Calculated properties

crystal  space group  system  functional  remark  formation energy [eV per atom]  expt.
trigonal InAlNSb  No. 156  -  PBE  doubtful: it includes the strain energy of another functional's geometry  0.01  -
orthorhombic Fe4Co6Mn5Ni  No. 69  -  PET-OMat-S (machine-learned potential)  -  0.03  -
WTiO4  Pmma  -  PBEsol  -  -2.47  -
triclinic Fe4Pt4Ni3Pd  No. 1  -  PBE  -  -0.14  -
tetragonal SnO2  No. 122  -  PBE  -  -1.31  SnO2 (tetragonal, P42/mnm): formation enthalpy -577.63 kJ/mol (298 K)
B1 SrO  -  -  PBEsol  doubtful: it includes the strain energy of another functional's geometry  -2.79  formation enthalpy -141.1 kcal/mol (NaCl type)
Bi3SbSe6  -  two-dimensional structure  SevenNet-l3i5 (machine-learned potential)  -  -0.36  -
monoclinic Mg2SnSiO6  No. 9  -  LDA  doubtful: it includes the strain energy of another functional's geometry  -2.66  -
tetragonal Zn2CdF2Br4  No. 139  -  LDA  -  -1.41  -
monoclinic SnPtSe4  No. 10  two-dimensional structure, 1 monolayer  PET-OMAD-S (machine-learned potential)  doubtful: it includes the strain energy of another functional's geometry  -0.37  -
Pt2Si  I4/mmm  -  PET-OMAD-S (machine-learned potential)  doubtful  -0.75  formation enthalpy -213 kJ/mol, or -0.737 eV/atom (298 K)
triclinic Au6CdZrSe4S2  No. 1  -  PBEsol  -  -0.25  -
rock salt PbS  -  -  r²SCAN  doubtful: it includes the strain energy of another functional's geometry  -0.67  formation enthalpy -98.3 kJ/mol, or -0.509 eV/atom (rocksalt, 300 K)
trigonal Ti2NbN3  No. 164  -  MACE-MPA-0 (machine-learned potential)  -  -1.53  -
orthorhombic TaWS4  No. 51  two-dimensional structure, 1 monolayer  optB88-vdW  doubtful: it includes the strain energy of another functional's geometry  -1.08  -
A-type La2O3  -  -  r²SCAN  -  -3.76  formation enthalpy -3.7181 eV/atom (A-type, 298 K)
orthorhombic FeNi3Si2  No. 38  -  PBE  doubtful: it includes the strain energy of another functional's geometry  -0.33  -
monoclinic Hg2In3GaSe8  No. 5  -  r²SCAN  -  -0.59  -
orthorhombic Fe7Co5NiPt  No. 38  -  PBE  -  -0.03  -
GeBiSbSe4  R3m  -  rev-vdW-DF2  -  -0.28  -
orthorhombic TaNbO4  No. 47  -  BLYP  doubtful: it includes the strain energy of another functional's geometry  -2.68  -
monoclinic Zr2Se3S  No. 8  -  PET-OMat-S+D3(BJ) (machine-learned potential)  -  -1.43  -
BiSbTe2Se  R3m  -  PBE+D3(BJ)  -  -0.22  -
tetragonal CaBeZnGe2  No. 129  -  PET-MAD-S 1.6 (machine-learned potential)  -  -0.35  -
monoclinic RuPtGeSi  No. 4  -  r²SCAN  -  -0.38  -
Ga2AlAs2Sb  I-4m2  -  PBE  -  -0.31  -
monoclinic YScTaNbO8  No. 3  -  PBEsol  -  -3.24  -
rhombohedral MoS2  -  two-dimensional structure, 1 monolayer  PBE+D3(BJ)  -  -0.93  -
cubic TiCo2Hg  No. 225  -  PBE  -  -0.01  -
rhombohedral InTe  No. 160  -  revPBE+D3(BJ)  doubtful: it includes the strain energy of another functional's geometry  -0.24  InTe (I4/mcm): formation enthalpy -71.2 kJ/mol (298.15 K, direct synthesis in a calorimetric bomb)
MgLa2TiO6  P21/c  -  PBE  doubtful: it includes the strain energy of another functional's geometry  -3.18  -
tetragonal Ca2VTaO6  No. 123  -  PBEsol  doubtful: it includes the strain energy of another functional's geometry  -2.88  -